[PBEsol] Hf2ZrNi4Si4 (Immm), -1% uniaxial strain along [001]: volume = 14 Å³/atom
[r2SCAN] tetragonal Au9AlSn2 (P4/mmm, no. 123): volume = 18 Å³/atom
[r2SCAN] Sr2HfPtO6 (C2/m), at 20 GPa: volume = 12 Å³/atom
[rev-vdW-DF2] Sn3Te4 (R-3m): volume = 32 Å³/atom
[r2SCAN] Cr3Ge (Pm-3n), -4.5% biaxial strain in the (111) plane: volume = 11 Å³/atom
[MACE-MPA-0 (machine-learned potential)] tetragonal Nd2AlNO3 (I4mm, no. 107): volume = 12 Å³/atom [experimental value: volume 12.28 Å³/atom (diffraction)]
[r²SCAN+D3(BJ)] orthorhombic C2HCl5 (Pnma, no. 62), at a pressure of 1.5 GPa: volume = 19 Å³/atom
[r2SCAN] L12 FePt3, at a pressure of 7.5 GPa (remark: not the ground state): volume = 14 Å³/atom [experimental value: FePt3 (Pm-3m) at ambient pressure: volume 14.42 Å³/atom (diffraction)]
[PBEsol] monoclinic MnTiVO4 (Cm, no. 8), ε_biax = -0.8% in the (010) plane: volume = 10 Å³/atom
[HSE06] cubic Zn3SnO (Pm-3m, no. 221): volume = 16 Å³/atom
[PET-OMat-S (machine-learned potential)] monoclinic Ag2Cu2CrTe4 (C2/m, no. 12): volume = 23 Å³/atom
[PBEsol] Cs2KRbMg2Cd2Sb4 (Fmm2), +1.2% uniaxial strain along [100]: volume = 34 Å³/atom
[PBEsol] tetragonal YFe2Al2 (I4/mmm, no. 139): volume = 16 Å³/atom
[PBEsol] SrMnAgP (P4/nmm): volume = 20 Å³/atom
[r2SCAN] Pb4Zn2N2AsP (Pm): volume = 23 Å³/atom
[rev-vdW-DF2] monoclinic ordered BBr1.5I1.5 (Pm, no. 6), at a pressure of 4 GPa: volume = 27 Å³/atom